DFT results

According to GGA-PBEsol, Ti<sub>2</sub>TaHfN<sub>4</sub> (space group Pmmm, No. 47) has a compression modulus of 305 GPa.
According to HSE, Zn<sub>5</sub>Sc (space group F-43m, No. 216) has a softest optical mode frequency at q = 0 (negative if unstable) of 76.57 cm^-1.
According to PBEsol+D3(BJ), cubic MgO<sub>2</sub> (-1.5% biaxial strain in the (001) plane) has a V/N of 9.1 Å^3/atom.
At the r²SCAN+rVV10 level, AlNiGe (space group P4/nmm, No. 129) shows a DOS within ~0.2 eV of E<sub>F</sub> of 0.332 states/eV per atom.
At the PET-OMat-S (machine-learned potential) level, Na<sub>2</sub>GeBr<sub>2</sub>Cl<sub>2</sub> (space group Cmmm, No. 65) (+2% uniaxial strain along [010]) shows a V/N of 28.5 Å^3/atom.
According to GGA-PBEsol, Rb2LiLuF6 (space group Fm-3m) has a static k value of 9.2.
At the HSE06+BSE level, In<sub>2</sub>CaO<sub>4</sub> (space group P2<sub>1</sub>/m, No. 11) shows an index of refraction n at a wavelength of 589 nm accounting for electron-hole attraction of 2.066.
Experiment gives MoTe2 (P21/m) a formation enthalpy of -84 kJ/mol (powder, 298.15 K, quoted from O'Hare and Hope). According to MACE-MPA-0 (machine-learned potential), 1T-MoTe<sub>2</sub> (space group P-3m1, No. 164) (remark: doubtful: it includes the strain energy of another functional's geometry) has a heat of formation of -0.14 eV atom⁻¹.
According to HISS, HfGeO<sub>4</sub> (space group P-42<sub>1</sub>m, No. 113) has a calculated band-gap energy of 5.63 eV.
At the GGA-PBEsol level, WMnBaO<sub>6</sub> (space group P312, No. 149) (+2% uniaxial strain along [11-20]) (remark: without LO-TO splitting) shows a highest-frequency Γ mode without LO–TO splitting of 778 cm^-1.
According to GGA-PBEsol, NTe2O (space group P-1) (remark: doubtful: it includes the strain energy of another functional's geometry) has a heat of formation of 0.18 eV atom⁻¹.
According to r²SCAN, Pt<sub>2</sub>Co<sub>2</sub>Y<sub>4</sub>BC (space group I4/mmm, No. 139) has a DOS within ~0.4 eV of E<sub>F</sub> of 0.553 states/eV per atom and an ω<sub>max</sub>(Γ) of the simulation cell of 844.8 cm^-1.
According to HSE12s, ZnCa<sub>2</sub>Sr (space group P4/mmm, No. 123) has a DOS within ~0.2 eV of E<sub>F</sub> of 0.781 states/eV per atom, a mean Fermi velocity ⟨v<sub>F</sub>⟩ of 4.396 10⁵ m/s, a Hill shear modulus of 11.71 GPa, a VRH Young's modulus of 29.15 GPa, an elastic stiffness constant C<sub>11</sub> of 37.75 GPa and an elastic stiffness constant C<sub>12</sub> of 6.93 GPa.
According to GGA-PBEsol, Cs2K2Cd4AsP3 (space group Cm) (at 1 GPa) has a calculated min. direct gap of 0.273 eV.
At the MS-PBEl level, Mo<sub>4</sub>Nb<sub>2</sub>TaTi (space group R-3m, No. 166) (on the lattice of TiTaW2Mo4) shows a DOS within ~0.2 eV of E<sub>F</sub> of 0.867 states/eV per atom.
According to rVV10, Mo2SSe2Te (space group R3m) has a compression modulus of 50 GPa.